First-principles data

DFT (r2SCAN) predicts that a (11-1)-oriented Rb2SiS3 surface (C2/m, no. 12) has a surface energy per unit area of 0.17 J/m^2.
DFT (r2SCAN) gives Sc2GeO5 (C2/c, no. 15) a V/N of 12.7 Å3/atom. Experimentally, it has a volume of 12.69 Å³/atom (diffraction).
r2SCAN+U gives NiTiTeO6 (P-31c, no. 163) a shear modulus G of 72 GPa and an E of 185 GPa.
r2SCAN+rVV10 predicts that Tl2BiSbTe4 (P2/m, no. 10) has a shear modulus G of 21 GPa and an E of 53 GPa.